Computed values

crystal & space group & system & theory & result & lab value \\
\hline
Ba2PbTe3 & P-3m1 & +1% biaxial strain in the (0001) plane & PBE0-1/3 & calculated minimum vertical band gap 3.262 eV & - \\
C$_4$H$_9$Cl$_2$F$_3$O$_3$PSeSb & P2$_1$/c, no. 14 & at the lattice parameters of C$_4$H$_9$Cl$_2$F$_3$O$_3$PSSb & optB88-vdW & calculated minimum vertical band gap 3.257 eV & - \\
C4H5N3O5 & P-1 & - & r2SCAN0 & calculated minimum vertical band gap 4.575 eV & - \\
Cd$_2$Pb$_3$Te$_5$ & R-3m, no. 166 & - & DFT-r2SCAN & calculated minimum vertical band gap 1.056 eV & - \\
LuLiCl$_4$ & I4$_1$/a, no. 88 & - & DD-r2SCANH & calculated minimum vertical band gap 7.620 eV; median ħω of optical transitions 12.21 eV & - \\
perovskite KMgF3 & Pm-3m & - & DFT-r2SCAN & calculated minimum vertical band gap 8.660 eV & - \\
Al$_6$PAs$_5$ & R3, no. 146 & - & PBEsol+D3(BJ) & calculated minimum vertical band gap 1.771 eV & - \\
C$_8$H$_4$N$_2$Se$_2$ & P2$_1$/c, no. 14 & 1.5 GPa & r2SCAN+D3(BJ) & calculated minimum vertical band gap 2.832 eV & - \\
K$_5$CsP$_2$ & P3m1, no. 156 & - & WC & calculated minimum vertical band gap 0.402 eV & - \\
ZnAgAsO$_4$ & I-4, no. 82 & - & DFT-HSE06 & calculated minimum vertical band gap 3.385 eV & - \\
Bi$_2$S$_2$Te & Immm, no. 71 & - & DFT-HSE06 & calculated minimum vertical band gap 1.405 eV & - \\
hydrogen bromide phase III & Cmc2$_1$, no. 36 & ε$_{biax}$ = +2.4% in the (001) plane & GW (G0W0 from PBE) & calculated minimum vertical band gap 7.268 eV & - \\
Bi$_2$Sr$_5$OTe & P4/mmm, no. 123 & - & DFT-r2SCAN & calculated minimum vertical band gap 1.178 eV & - \\
sulphur & P2$_1$/c, no. 14 & - & vdW-DF-C09 & calculated minimum vertical band gap 2.429 eV & - \\
C$_5$H$_3$I$_2$N & Fmm2, no. 42 & 3 GPa & PBEsol0 & calculated minimum vertical band gap 4.880 eV & - \\
Ge$_2$SeTe & Pmn2$_1$, no. 31 & - & GLLB-SC & calculated minimum vertical band gap 0.967 eV & - \\
thallous oxide & R-3m, no. 166 & - & HSE06+D3(BJ) & calculated minimum vertical band gap 1.278 eV & - \\
SiS2 & P42/nmc & on the lattice of GeS2 & HSE06+D3(BJ) & calculated minimum vertical band gap 2.828 eV & - \\
La3CuSnSe7 & P63 & - & DFT-HSE06 & calculated minimum vertical band gap 2.317 eV & - \\
GaP & R-3m & +1.5% shear strain between [11-20] and [1-100] & DFT (LDA) & calculated minimum vertical band gap 1.029 eV & unstrained GaP (zincblende, F-43m): smallest direct gap 2.78 eV (300 K) \\
Sr2Ca2AsBiO & I4mm & +3% biaxial strain in the (110) plane, other dimensions held & DFT-HSE06 & calculated minimum vertical band gap 1.691 eV; median ħω of optical transitions 4.269 eV & - \\
Ge$_7$Se$_6$Te & C2/m, no. 12 & 1.5 GPa & DFT-HSE06 & calculated minimum vertical band gap 0.172 eV & - \\
Hf$_3$S$_5$Se & Cm, no. 8 & shear strain of +2.25% between the [010] and [100] directions & PBEsol0 & calculated minimum vertical band gap 2.495 eV & unstrained Hf3S5Se (alloy, P-3m1): band gap 1.73 eV (300 K, optical absorption edge) \\
silicon & C2/m, no. 12 & ε$_{biax}$ = +3.6% in the (010) plane & evGW@r2SCAN & calculated minimum vertical band gap 1.667 eV & unstrained Si (phase not stated): smallest direct gap 3.4 eV (4 K) \\